First-principles data

formula & space group & system & functional & remark & static k value & experiment \\
\hline
Sr2BN2Br & R-3m & - & PBEsol & - & 7.8 & - \\
GaN & - & - & r2SCAN & - & 9.9 & static permittivity = 8.9 (2H) \\
PtRb$_2$S$_2$ & Immm & under uniaxial strain of -1.2% in the [100] direction & PBE & - & 9.5 & - \\
KMgSb & P4/nmm & -4.5% biaxial strain in the (001) plane, other dimensions held & LDA & - & 10.9 & - \\
ZnTe & - & - & PBE & doubtful & 12.1 & static permittivity = 9.86 (298 K) \\
HfSi2C3 & P63mc & - & PBEsol & doubtful & 15.7 & - \\
wurtzite AlAs & P6$_3$mc & strained +4.5% in shear between [0001] and [11-20] & LDA & - & 11.5 & unstrained AlAs (zincblende, F-43m): static permittivity = 10.1 (300 K) \\
Ti$_2$BiNaO$_6$ & P4mm & - & PBEsol & - & 51.2 & Na0.5Bi0.5TiO3 (rhombohedral perovskite, R3c): static permittivity = 150 (ceramic, 10 K, IR and THz spectroscopy) \\
TiO2-II & Pbcn & +3% biaxial strain in the (010) plane & PBE & - & 631.0 & unstrained TiO2 (rutile, P42/mnm): static permittivity = 173 (single crystal, along the principal crystal axis) \\
beta-Ge$_3$N$_4$ & P6$_3$/m & - & r2SCAN & - & 9.3 & Ge3N4 (phase not stated): static permittivity = 6.5 (film) \\
ordered In$_{0.5}$Al$_{0.5}$N & P3m1 & - & PBE & doubtful & 12.4 & - \\
InCu$_2$ScO$_4$ & C2/m & - & PBEsol & doubtful & 11.3 & - \\
tetragonal LaOCl & P4/nmm & +3% biaxial strain in the (100) plane & PBE & - & 20.8 & LaOCl (P4/nmm): static permittivity = 10.8 (nanostructure, along c) \\
α-AlLi$_3$H$_6$ & - & under uniaxial strain of +3% in the [0001] direction, other dimensions fixed & PBEsol & - & 9.6 & - \\
YInF6 & P4/mmm & - & PBEsol & - & 6.6 & - \\
AlGaScN$_3$ & Imm2 & (001) biaxial strain, ε = -1% & PBE & - & 53.3 & - \\
CdZnC$_2$O$_6$ & R-3 & - & r2SCAN+D3(BJ)-ATM & - & 9.3 & - \\
SbNbO4 & Pna21 & -0.5% biaxial strain in the (001) plane & r2SCAN & - & 63.6 & - \\
BaO & Fm-3m & keeping the SrO lattice & PBEsol & doubtful & 32.9 & unstrained BaO (rocksalt, Fm-3m): static permittivity = 34 \\
nitratine (NaNO3) & R-3c & - & PBEsol & - & 5.4 & static permittivity = 6.85 (292 K, at 200 kHz) \\
LiI & P6$_3$mc & (0001) biaxial strain, ε = -2.25% & PBEsol & - & 4.9 & unstrained LiI (Fm-3m): static permittivity = 16.85 \\
PbZrBa$_2$O$_6$ & I4/m & (001) biaxial strain, ε = +0.8% & PBEsol & - & 34.9 & - \\
magnesite (MgCO$_3$) & - & under uniaxial strain of +3.6% in the [11-20] direction, other dimensions fixed & PBE & - & 7.9 & unstrained MgCO3 (R-3c): static permittivity = 8.1 (291 K, at 200 kHz) \\
high-temperature clinoenstatite (MgSiO$_3$) & - & under uniaxial strain of -0.5% in the [100] direction & PBE & - & 6.9 & unstrained MgSiO3 (enstatite, Pbca): static permittivity = 8 (typical rounded value, at MHz to GHz) \\
ordered Mg$_{0.5}$Cd$_{0.5}$Te & I-42d & under uniaxial strain of +1% in the [001] direction & PBEsol & - & 9.5 & - \\
6H-SiC & - & (0001) in-plane biaxial strain of +1.5%, no out-of-plane cell relaxation & PBE & - & 10.7 & unstrained SiC (6H, P63mc): static permittivity = 10 (300 K) \\
SrHgPI & Pmm2 & - & PBE & doubtful & 13.5 & - \\
rock-salt NaBr & Fm-3m & - & PBE+D3(BJ) & - & 6.1 & static permittivity = 5.99 (at 2 MHz) \\
ordered Ga$_{0.5}$Al$_{0.5}$N & Pm & - & PBE & - & 9.7 & - \\
Zn$_2$CdMgO$_4$ & Pmm2 & (100) biaxial strain, ε = -3% & LDA & doubtful & 9.0 & - \\
ordered Sn$_{0.5}$Si$_{0.5}$O$_2$ & Cmmm & (001) biaxial strain, ε = +2% & PBEsol & - & 13.5 & - \\
fluorite-type BaF$_2$ & - & - & PBEsol & - & 7.8 & static permittivity = 7.32 \\